Simulation summary

Crystal, Space group, Method, Volume [Å³ per atom], lab value
PtAu3, #123, PET-OMAD-S (machine-learned potential), 16.4, -
MgMoO4, #15, rVV10, 12.1, "MgMoO4 (C2/m): volume 13.23 Å³/atom (293 K, diffraction)"
Ba2TlSbO6, #87, SevenNet-0 (machine-learned potential), 15.6, -
Ag2CuAl3, P-3m1, DFT-PBEsol, 15.1, -
PdAu3, Imm2, DFT-PBEsol, 16.4, -
RbOsF6, #166, DFT-HSE06, 17.7, -
CaLaNi, #107, DFT-r2SCAN, 27.8, -
TaPd, #51, DFT-PBEsol, 15.8, -